Simulation summary

La2SSe2 (P-6m2, No. 187), (11-20) surface, thickness t = 4.6 Å by DFT (PBEsol) => ionization potential 4.5 eV
PbCdSSe (P3m1), (11-20) surface, 8.1 Å film by rVV10 => ionization potential 5.5 eV
Na2TeO3 (Pma2), (100) surface, 15.9 Å film by DFT (r2SCAN) => ionization potential 4.2 eV
wurtzite ZnO (P63mc), (10-10) surface, 11.4 Å film by DFT (PBE) => ionization potential 5.8 eV [lab value: ionisation energy 8 eV ((10-10) face)]
hexagonal cesium cadmium bromide, (10-10) surface, thickness t = 13.7 Å by revPBE => ionization potential 5.7 eV
YLuCl6 (C2, No. 5), two-dimensional crystal, 3-layer slab by HSE06@PBE => ionization potential 9.2 eV
BiSbTe3 (R3m, No. 160), two-dimensional crystal, 1 ML by r²SCAN+D3(BJ) (remark: doubtful) => ionization potential 5.3 eV
ferroelectric lithium niobate, (11-20) surface, thickness t = 7.8 Å by DFT (PBE) => ionization potential 7.2 eV